{"compound": "InAl3N4", "space_group": "Cm", "system": "neutral Al vacancy (site 1 of 3), 32-atom cell, from the pure elements", "method": "GGA-PBEsol", "energy of formation [eV]": 9.0}
{"compound": "L10 PdZn", "space_group": "P4/mmm", "method": "GGA-PBE", "calculated electronic band gap [eV]": 0.0}
{"compound": "NaTl-type LiZn", "system": "(111) face, d_slab = 10.7 Å", "method": "LDA", "density of states within about 0.2 eV of the Fermi energy [states/eV per atom]": 0.377}
{"compound": "ZrSnSSe₃", "space_group": "Cm", "method": "HSE06@PBE", "calculated direct gap E_g,dir [eV]": 1.476}
{"compound": "InGa₅Al₃Sb₃As₆", "space_group": "P31m", "method": "GGA-PBEsol", "ΔE_mix vs. P3m1 Ga₂AlSbAs₂ and P3m1 In₂AlSbAs₂ [meV/atom]": -6.083}
{"compound": "rutile VO₂", "method": "LDA", "V/N [A^3/atom]": 9, "lab value": "volume 9.77 Å³/atom (diffraction)"}
{"compound": "AlCu", "system": "(100) surface slab, thickness of about 11 Å, with substitution of the outermost Al by Sn", "method": "LDA", "calculated electronic band gap [eV]": 0.0}
{"compound": "TiSi2-type TiGe₂", "system": "(100) face, d_slab = 3.8 Å", "method": "MACE-MPA-0 (machine-learned potential)", "surface energy per unit area [J/m2]": 1.4}
{"compound": "t-HfO₂", "method": "GLLB-SC", "calculated direct gap E_g,dir [eV]": 7.878, "lab value": "HfO2 (monoclinic, P21/c): smallest direct gap 5.61 eV (powder, 300 K, diffuse reflectance)"}
{"compound": "ReFe₃", "space_group": "P6₃/mmc", "system": "(10-11) face, d_slab = 8.8 Å", "method": "LDA", "remark": "doubtful: it includes the strain energy of another functional's geometry", "surface energy per unit area [J/m2]": 4.4}
{"compound": "B20 AuBe", "system": "(001) face, d_slab = 9.3 Å", "method": "RPBE", "density of states within about 0.2 eV of the Fermi energy [states/eV per atom]": 0.252}
{"compound": "Sb₄S₃Se₃", "space_group": "Pmn2₁", "method": "GLLB-SC", "electron effective mass [m_e]": 0.43}
{"compound": "PtPdSi2", "space_group": "Pmn21", "system": "(010) surface, 5.5 Å film", "method": "MACE-MPA-0 (machine-learned potential)", "surface energy per unit area [J/m2]": 1.5}
{"compound": "Pd₃AuInSn", "space_group": "P3m1", "system": "neutral In vacancy defect (v_In), 36-atom supercell", "method": "GGA-PBE", "mean radial displacement of the defect's first coordination shell (positive outward) [Å]": -0.048, "maximum host-atom displacement [Å]": 0.465}
{"compound": "Ag₅CuGe₂", "space_group": "Pmm2", "method": "GGA-PBEsol", "density of states within about 0.4 eV of the Fermi energy [states/eV per atom]": 0.265}
{"compound": "InGaTe2", "space_group": "Pm", "method": "PBE+D3(BJ)", "density of states within about 0.4 eV of the Fermi energy [states/eV per atom]": 0.406}